Simulation summary

- ordered SbScSe1.5Te1.5 in R3m: r2SCANh calculated minimum direct band gap 1.067 eV
- ZnGa2S2TeSe in P1, -0.8% strain applied along the [001] axis: RS-DDH calculated minimum direct band gap 2.403 eV, median optical excitation energy 6.022 eV
- MnZrO3 in R3c, +1.5% biaxial strain in the (0001) plane: LDA+U calculated minimum direct band gap 2.915 eV
- XeCl2 in I4/mmm: HSE06+D3 (remark: doubtful: two programs disagree under rVV10) calculated minimum direct band gap 4.746 eV
- BaHfAsPO8 in Cm, +1.6% biaxial strain in the (100) plane: mBJ calculated minimum direct band gap 6.293 eV
- RbSbSeTe in R3m, at the lattice parameters of KSbSeTe: B3PW91 calculated minimum direct band gap 2.311 eV
- C6H12N2PdS4 in P-1, at 3 gigapascals: HSE06+D3 calculated minimum direct band gap 3.474 eV
- ordered In0.4Ga0.6P0.8As0.2 in Cm, -1% strain applied along the [100] axis: HSE06 calculated minimum direct band gap 1.753 eV, ΔE vs. the undeformed cell 1.062 meV atom⁻¹, axial stress under uniaxial loading (tensile positive) -1.347 GPa
- TlLi2BiCl6 in R-3, at 1 gigapascals: HSE06 calculated minimum direct band gap 4.135 eV, hole conductivity effective mass (directional harmonic mean) 0.703 m0
- YAuOS in Cmme, +2% (001) biaxial strain: B3LYP calculated minimum direct band gap 1.764 eV
- BaCaSnO4 in Cmc2_1, at the lattice parameters of BaSrSnO4: PBEsol calculated minimum direct band gap 2.593 eV
- CaBiSe2Br in C2/m: N12 calculated minimum direct band gap 1.804 eV
- Cs4KCuO2S in P4/mmm: GW (G0W0 from r2SCAN) calculated minimum direct band gap 2.076 eV
- C12H12N2O2 in P-1, at 3 gigapascals: HSE06+D3 calculated minimum direct band gap 0.805 eV
- C19Cr2Fe3O19Sb2 in P-1, -1% uniaxial strain along [010]: rVV10 (remark: doubtful: the cell isn't fully relaxed) calculated minimum direct band gap 1.522 eV
- Ba3SSe2 in P-3m1, +2% biaxial strain in (11-20), no Poisson relaxation: evGW0@PBEsol calculated minimum direct band gap 3.776 eV
- ordered IrSbSe0.25S0.75 in R3: HSE03 calculated minimum direct band gap 2.071 eV
- InGaO3 in P61, -2% uniaxial strain along [0001]: PBEsol calculated minimum direct band gap 2.075 eV; vs measured: unstrained InGaO3 (β-Ga2O3 type, C2/m): band gap 3.3 eV (approximate)
- CaCu2GeSe4 in I-4: N12-SX calculated minimum direct band gap 1.462 eV, median optical excitation energy 4.862 eV
- ordered In0.25Al0.125Ga0.625P0.75As0.25 in Pm: PBEsol calculated minimum direct band gap 0.809 eV
- Ba2LaTaO6 in Pmm2: MS2 calculated minimum direct band gap 3.624 eV
- Ba2SrIn2As4 in C2/m, +1.6% (001) biaxial strain: r²SCAN calculated minimum direct band gap 0.393 eV
- Cs2SeI6 in Fm-3m: HSE06 calculated minimum direct band gap 1.813 eV
- ordered Sr0.5Ca0.5SO4 in R-3, +1.6% strain applied along the [0001] axis: HSE06 calculated minimum direct band gap 8.015 eV, hole conductivity effective mass (directional harmonic mean) 2.746 m0, ΔE vs. the undeformed cell 0.296 meV atom⁻¹, axial stress under uniaxial loading (tensile positive) 0.713 GPa
- BeCd5Te6 in P3m1, +2.4% biaxial strain in (11-20), no Poisson relaxation: PBEsol calculated minimum direct band gap 0.630 eV
- ordered Cs0.25Rb0.25K0.5SrBi in I4mm, -0.8% (001) biaxial strain: HSE06 calculated minimum direct band gap 1.239 eV, hole conductivity effective mass (directional harmonic mean) 0.849 m0, median optical excitation energy 3.442 eV
- GeH4 in I-43m: HSE06+D3 calculated minimum direct band gap 7.597 eV
- InC4O2F2 in P-1: HSEsol calculated minimum direct band gap 2.116 eV
- HfSiO4 in F-43m, under uniaxial strain of +2.4% in the [110] direction, other dimensions fixed: DD-RSH-CAM calculated minimum direct band gap 9.444 eV
- Cs2HgSe2 in C2/m, +2.4% biaxial strain in (001), no Poisson relaxation: r²SCAN calculated minimum direct band gap 2.019 eV; vs measured: unstrained Cs2HgSe2 (Pbam): optical gap 2.9 eV (powder, diffuse reflectance onset)
- C14H10N4O4 in P-1: r2SCAN+D3(BJ)-ATM calculated minimum direct band gap 2.883 eV
- TlSbSeTe in R3m: LMBJ calculated minimum direct band gap 0.436 eV